DFT results

- Cd3MnS4 in Amm2: DFT-PBEsol net spin moment 0.62 μB per atom
- HfGe2SiO8 in P3, +2.4% biaxial strain in the (0001) plane: DFT-PBE a 5.532 Å, lattice parameter c 9.393 Å, crystallographic density Dx 3.201 g/cc, mean nearest-neighbor separation 1.716 Å, d_min(Ge–first shell) 1.734 Å, maximum distance from Ge to its first-shell neighbors 1.773 Å
- Ag2PbO2 in C2/c, +3% equibiaxial strain in (001): PBE0@PBE calculated electronic band gap 3.32 eV
- quartz-type GeO2: DFT-PBEsol a 4.987 Å, lattice parameter c 5.691 Å, crystallographic density Dx 4.251 g/cc, mean nearest-neighbor separation 1.752 Å, d_min(O–first shell) 1.752 Å, maximum distance from O to its first-shell neighbors 1.758 Å [experiment: a = 4.972, c = 5.648 Å (quartz type), density 4.25 g/cm³ (hexagonal, 298 K)]
- HfZrSi3Ge in Cm: optB88-vdW density of states within about 0.4 eV of the Fermi energy 0.298 states/eV per atom
- MoW2S6, 2D form: LDA+SOC ionization energy 5.86 eV
- CoNiO3 in R-3, -4.5% equibiaxial strain in (0001): CHGNet 0.3.0 (machine-learned potential) mean atomic volume 9.1 Å^3/atom
- alpha-BiI in C2/m: r2SCAN+D3(BJ) mean atomic volume 40.7 Å^3/atom [experiment: volume 39.31 Å³/atom (diffraction)]
- L10 TiGa in P4/mmm, +2.4% strain applied along the [001] axis: DFT-PBE a 2.794 Å, lattice parameter c 4.067 Å, crystallographic density Dx 6.151 g/cc, mean nearest-neighbor separation 2.794 Å, d_min(Ti–first shell) 2.794 Å, maximum distance from Ti to its first-shell neighbors 2.835 Å
- ordered Mg0.25Cd0.5Zn0.25O in Pm, +1.2% equibiaxial strain in (001): DFT-PBEsol E(ε) − E(0) 1.066 meV/atom, mean in-plane stress (negative in compression) 1.255 GPa
- CuGaSi in P4/nmm, -4.5% equibiaxial strain in (001): DFT-PBE mean atomic volume 15.9 Å^3/atom
- YAl2N3 in P-3m1: PW91 calculated smallest valence-to-conduction band gap at the same k-point 1.484 eV
- BaCoF4 in Cmc21, +1% biaxial (001) strain at constant perpendicular cell length: DFT (r2SCAN) mean nearest-neighbor separation 2.125 Å, d_min(Ba–first shell) 2.643 Å, maximum distance from Ba to its first-shell neighbors 2.829 Å
- ordered Zr0.5Ti0.5CoSb in P-4m2: DFT-PBEsol elastic stiffness coefficient c13 83.22 GPa, elastic stiffness coefficient c33 289.8 GPa, elastic stiffness coefficient c44 69.04 GPa, polycrystalline Poisson's ratio ν (Hill average) 0.271, vL (polycrystal) 5.725 km/s, isotropic aggregate VS 3.208 km/s
- TaPt2Si3 in Pmc21: PET-OMat-S (machine-learned potential) (remark: without LO-TO splitting) highest phonon wavenumber at q = 0 (without LO–TO splitting) 390 cm^-1
- LuV6Si6 in P6/mmm: DFT-PBE net spin moment 0.00 μB per atom
- Ba2ZrSnO6 in P4/mmm, at 5 GPa: PET-OMAD-S (machine-learned potential) mean atomic volume 13.9 Å^3/atom
- ordered Hf0.4Zr0.6O2 in R-3m, -2% strain applied along the [0001] axis: LAK orientationally averaged effective hole mass (harmonic average) 0.725 m₀
- rutile SnO2, rutile-type starting structure: MACE-MPA-0 (machine-learned potential) mean atomic volume 12.5 Å^3/atom [experiment: volume 11.92 Å³/atom (diffraction)]
- BAs, 2D form: RPBE (remark: without LO-TO splitting) highest phonon wavenumber at q = 0 (without LO–TO splitting) 806 cm^-1
- Ni3Ga2Sb2 in C2/m: DFT-PBE density of states within about 0.2 eV of the Fermi energy 0.468 states/eV per atom
- VNbCN in R3m: DFT (LDA) density of states within about 0.2 eV of the Fermi energy 0.418 states/eV per atom, average Fermi velocity 4.735 10⁵ m/s
- rock-salt LuTe: DFT-PBEsol density of states within about 0.2 eV of the Fermi energy 0.526 states/eV per atom, average Fermi velocity 8.519 10⁵ m/s
- ordered AlAs0.25P0.75 in P-43m, +0.75% equibiaxial strain in (111): DFT-PBEsol E(ε) − E(0) 1.271 meV/atom, mean in-plane stress (negative in compression) 1.312 GPa
- Tl3AsS3 in R3m: MACE-MPA-0 (machine-learned potential) mean atomic volume 28.7 Å^3/atom [experiment: volume 26.41 Å³/atom (diffraction)]
- SnGe2N4 in P21/m, -1.5% biaxial (100) strain at constant perpendicular cell length: MACE-MPA-0 (machine-learned potential) E(ε) − E(0) 7.655 meV/atom, mean in-plane stress (negative in compression) -6.019 GPa
- GeSi2 in P-3m1, +3.6% equibiaxial strain in (0001): GFN1-xTB (tight binding) (remark: without LO-TO splitting) highest phonon wavenumber at q = 0 (without LO–TO splitting) 406 cm^-1
- W2MoSe9 in Cmmm: DFT (r2SCAN) mean atomic volume 32.2 Å^3/atom
- GaAlSe3 in R32: DFT-PBE mean atomic volume 21.7 Å^3/atom
- NaAuRe2O8 in I-4: DFT-PBE effective mass of electrons 0.74 m₀
- CsOs2O6 in Fd-3m: revTPSS density of states within about 0.4 eV of the Fermi energy 0.624 states/eV per atom
- NbGeO4 in I-4m2: DFT (r2SCAN) density of states within about 0.2 eV of the Fermi energy 0.402 states/eV per atom